First-principles data

[PBE0@PBE] fluorite cadmium difluoride, (111) slab, 19.0 Å thick: calculated VBM–CBM gap = 5.79 eV [lab value: bulk CdF2 (Fm-3m): band gap = 8.0 eV (approximate)]
[HSE06@PBE] Ba2PCl (space group #166), (11-20) slab, 4.6 Å thick: electron affinity χ = 1.52 eV
[GGA-PBEsol] LaBiOSe2 (space group #129), (100) slab, 8.2 Å thick: average nearest-neighbor distance = 2.511 Å, slab thickness between the outermost nuclei = 6.595 Å, minimum interatomic distance = 2.255 Å
[r2SCAN meta-GGA] LaNiBN (space group #129), (001) slab, 14.7 Å thick: vacuum work function = 2.16 eV
[GGA-PBEsol] ordered Hg0.5Zn0.5Te (space group #115): G_H = 17.26 GPa, Hill Young's modulus E_H = 45.93 GPa, C11 = 72.65 GPa, C12 = 25.01 GPa, C13 = 37.76 GPa, C33 = 59.78 GPa
[optB88-vdW] indium(II) selenide (space group #160), freestanding sheet, 1-layer-thick film: electron affinity χ = 4.80 eV [lab value: InSe (layered, R3m): electron affinity = 4.45 eV (few layers)]
[AM05] ordered Ba0.5Sr0.5Ag2As2 (space group #141): density of electronic states g(E) within roughly 0.4 eV on either side of the Fermi level = 0.345 states/eV per atom
[PET-OMat-S (machine-learned potential)] calcium gallium silicide (CaGa3Si) (space group #107): mean atomic volume = 20.3 Å³ per atom
[GGA-PBEsol] ordered Ge1.5Si1.5N4 (space group #174), bismuth replacing germanium, 1-in-6 replacement: substitution energy E_sub = 5.09 eV
[GGA-PBEsol] GaBP2 (space group #156), germanium replacing gallium, 1-in-9 replacement: lattice parameter along the a axis = 3.485 Å, unit cell dimension c = 5.914 Å, ⟨d⟩ from the doped site to its 4 NNs = 2.281 Å, lattice volume change on a per-atom basis = -0.047 %
[GGA-PBE] scandium gallium aluminum oxide (ScGa2AlO6) (space group #146), neutral aluminum vacancy, vs. pure elements, 40 atoms/cell: E_form = 11.28 eV
[GGA-PBEsol] Hg3Zn2CdS3Se3 (space group #157), (10-10) slab, 18.5 Å thick: calculated minimum direct band gap = 0.678 eV